{"compound": "OsHBr2Cl4", "space_group": "C2/m", "system": "(100) biaxial strain, ε = -3%", "method": "rev-vdW-DF2", "cell volume per atom [Å3/atom]": 23.1}
{"compound": "Pd2Si", "space_group": "P-62m", "method": "HSE06", "cell volume per atom [Å3/atom]": 14.0, "measured": "volume = 13.94 Å³/atom (diffraction)"}
{"compound": "Al4InP2Sb3", "space_group": "Imm2", "method": "PBEsol", "cell volume per atom [Å3/atom]": 26.4}
{"compound": "LaRhAl4Si2", "space_group": "P4/mmm", "method": "LDA", "cell volume per atom [Å3/atom]": 17.5}
{"compound": "brookite (TiO2)", "method": "r²SCAN", "cell volume per atom [Å3/atom]": 10.8, "measured": "volume = 10.72 Å³/atom (diffraction)"}
{"compound": "2H-TaSe2", "space_group": "P63/mmc", "method": "r2SCAN+D3(BJ)", "cell volume per atom [Å3/atom]": 22.3, "measured": "volume = 21.58 Å³/atom (diffraction)"}
{"compound": "Ru3CoCu6Al2", "space_group": "Cm", "method": "PBEsol", "cell volume per atom [Å3/atom]": 12.2}
{"compound": "ZnAl2Te4", "space_group": "P-42m", "method": "PBEsol", "cell volume per atom [Å3/atom]": 29.8}
{"compound": "A15 Ta3Au", "space_group": "Pm-3n", "method": "PBEsol", "cell volume per atom [Å3/atom]": 17.3, "measured": "volume = 17.78 Å³/atom (diffraction)"}
{"compound": "Ir4Rh4Zn4Al3Ga", "space_group": "P-42m", "method": "PET-OMAD-S (machine-learned potential)", "cell volume per atom [Å3/atom]": 13.2}
{"compound": "Cd3Hg2ZnTe6", "space_group": "P3m1", "system": "(0001) biaxial strain, ε = +1.6%", "method": "r²SCAN", "cell volume per atom [Å3/atom]": 35.0}
{"compound": "C3Si", "space_group": "Pmma", "system": "(001) biaxial strain, ε = +3%", "method": "HSE06", "cell volume per atom [Å3/atom]": 8.3}
{"compound": "Fe2S3N", "space_group": "Pm", "method": "PBEsol", "cell volume per atom [Å3/atom]": 11.6}
{"compound": "Li2CdGeS4", "space_group": "I-42m", "method": "AM05", "cell volume per atom [Å3/atom]": 21.3, "measured": "Li2CdGeS4 (Pmn21): volume = 21.10 Å³/atom (296 K, diffraction)"}
{"compound": "Hf2PtSe3Te3", "space_group": "Cm", "system": "ε_[100] = +1.6%, uniaxial", "method": "rev-vdW-DF2", "cell volume per atom [Å3/atom]": 26.5}
{"compound": "Bi2Sb2STe5", "space_group": "P2/m", "system": "(001) biaxial strain, ε = +1%", "method": "HSE06+D3", "cell volume per atom [Å3/atom]": 32.2}